FeV$_2$(PO$_4$)$_3$ [P$\bar{1}$] | r2SCAN+U | computed slope of the minimum direct gap vs. ln(V/V$_0$): 2.61 eV | relative change in magnetic moment per unit volumetric strain, (dM/M)/(dV/V): 0.08 | bulk modulus B: 144 GPa
Ba$_2$Fe$_2$O$_5$ [P4/mmm] | r2SCAN+U | computed slope of the minimum direct gap vs. ln(V/V$_0$): -1.37 eV | relative change in magnetic moment per unit volumetric strain, (dM/M)/(dV/V): 0.12 | bulk modulus B: 125 GPa
As2Se2S [P-1] | r2SCAN+rVV10 | computed slope of the minimum direct gap vs. ln(V/V$_0$): 0.61 eV | bulk modulus B: 14.1 GPa
CaBi$_4$O$_9$ [P2/c] | r2SCAN meta-GGA | computed slope of the minimum direct gap vs. ln(V/V$_0$): -0.52 eV | bulk modulus B: 77.9 GPa
δ-GaSe | r2SCAN+rVV10 | computed slope of the minimum direct gap vs. ln(V/V$_0$): 1.09 eV | bulk modulus B: 26.6 GPa; vs expt.: GaSe (P-6m2): bulk modulus 35.5 GPa (synchrotron X-ray diffraction in a diamond anvil cell)
ZnAlPS [R3m] | r2SCAN meta-GGA | computed slope of the minimum direct gap vs. ln(V/V$_0$): -3.61 eV | bulk modulus B: 83.1 GPa
Zr$_6$O$_{11}$ [Pmm2] | r2SCAN meta-GGA | computed slope of the minimum direct gap vs. ln(V/V$_0$): 0.55 eV | bulk modulus B: 175 GPa
Ba$_2$Mg(BO$_3$)$_2$ [R$\bar{3}$m] | r2SCAN meta-GGA | computed slope of the minimum direct gap vs. ln(V/V$_0$): -8.11 eV | bulk modulus B: 88.6 GPa